Mn2FeTe3 in R-3c | PET-OMat-S (machine-learned potential) | modulus of rigidity (Hill average) 25.69 GPa | VRH-averaged elastic modulus E 61.27 GPa | C11 69.76 GPa | C12 25.04 GPa | C13 15.26 GPa | C33 53.21 GPa
fcc cadmium, external pressure of 8 GPa | MACE-MPA-0 (machine-learned potential) | modulus of rigidity (Hill average) 13.86 GPa | VRH-averaged elastic modulus E 39.48 GPa | C11 115.3 GPa | C12 73.24 GPa | C44 10.41 GPa; vs expt.: Cd (P63/mmc) at ambient pressure: shear modulus = 23.6 GPa (single crystal, Hill average of measured single-crystal constants), Young's modulus = 60 GPa (293 K)